Compound & Symmetry & Case & Functional & Result & lab value \\
\hline
B$_2$NAs & P$\bar{6}$m2 & using the B$_2$NP cell parameters & DFT (LDA) & mean density of states in a window of roughly ±0.2 eV centred on E$_F$ 0.004 states/eV per atom & - \\
delta-SnAu & P6$_3$/mmc & under 4 GPa pressure & DFT-PBE & atomic volume 23.0 Å3/atom & SnAu (P63/mmc) at ambient pressure: volume 22.35 Å³/atom (diffraction) \\